Calculations on rock-salt PbTe in Fm-3m with PBE+SOC yield a calculated band gap of 0.17 eV. Measurements on PbTe (Fm-3m) find a band gap of 0.31 eV (direct). With HSE06@PBE, we obtain for ZrSnSSe3 in P3m1 (+2.4% biaxial strain in the (0001) plane, other dimensions held) a calculated band gap of 1.35 eV. With GW (G₀W₀@PBE), we obtain for PbSnO3 in P4mm a calculated band gap of 2.49 eV. As measured, PbSnO3 (Fd-3m) has a band gap of 2.8 eV (powder, UV-vis diffuse reflectance). With r2SCAN+SOC, we obtain for scandium(III) oxide in Pna2_1 a calculated band gap of 4.74 eV. In experiments on Sc2O3 (bixbyite, Ia-3), the band gap is 6.3 eV. With PBE, we obtain for Si3CO8 in C2/m (at 8 GPa) a calculated band gap of 3.14 eV. With RPBE, we obtain for NiAl2 in I4/mmm (+1% biaxial strain in the (001) plane, other dimensions held) a calculated band gap of 0.00 eV. Calculations on Al2TaNbS8 in C2 (-3% biaxial strain in the (001) plane) with HSE06@PBE yield a calculated band gap of 2.63 eV. With LDA, we obtain for L12 Pt3Fe in Pm-3m (remark: not the ground state) a calculated band gap of 0.00 eV. Calculations on TiTaC2 in Pmmn (+1.5% shear strain between [001] and [100]) with rev-vdW-DF2 yield a calculated band gap of 0.00 eV. Calculations on FeAlF5 in Immm with PBEsol+U yield a calculated band gap of 3.75 eV. Calculations on CuAlW2O8 in C2/c with r2SCAN yield a calculated band gap of 0.90 eV. Calculations on Ag2Cu3InSn2 in Pm (+1.5% shear strain between [001] and [010]) with PBE yield a calculated band gap of 0.00 eV. Calculations on GaIn3Sb4 in Amm2 (+3.6% uniaxial strain along [010]) with r2SCAN yield a calculated band gap of 0.00 eV. Calculations on MgGeN2 in P3m1 (+1% biaxial strain in the (0001) plane, other dimensions held) with HSE03 yield a calculated band gap of 0.87 eV. Measurements on MgGeN2 (Pna21) find a band gap of 4.28 eV (film, optical transmittance). With rSCAN, we obtain for Al4SeS3 in P3m1 (on the lattice of Ga4SeS3) a calculated band gap of 1.39 eV. With HSE06@PBE, we obtain for PbZrO3 in P4mm a calculated band gap of 3.21 eV. Calculations on NaCl-type caesium bromide with HSE06@PBE yield a calculated band gap of 5.57 eV. Experimentally, CsBr (Pm-3m) has a band gap of 7.3 eV. Calculations on sodium manganese(III) oxide in P-1 (at 4.5 GPa) with r2SCAN+rVV10 yield a calculated band gap of 1.80 eV. Calculations on Ti3Co3GeSi2 in P-62m (at 3 GPa) with LDA yield a calculated band gap of 0.00 eV. Calculations on zinc-blende ZnS in F-43m (+0.5% biaxial strain in the (111) plane) with PBE0@PBE yield a calculated band gap of 4.00 eV. Experiment gives unstrained ZnS (β, F-43m) a band gap of 3.66 eV. Calculations on NiCu in P4/mmm (on the lattice of AuCu) with PBE yield a calculated band gap of 0.00 eV. Calculations on WMoN2 in Pmm2 (-1.2% uniaxial strain along [001]) with PBE yield a calculated band gap of 0.00 eV. With LDA (VWN), we obtain for Sc in Fm-3m a calculated band gap of 0.00 eV. As measured, Sc (P63/mmc) has a band gap of 0 eV (a metal, no gap). Calculations on RbNaBeF4 in P6_3 (on the lattice of KNaBeF4) with vdW-DF-cx yield a calculated band gap of 6.54 eV.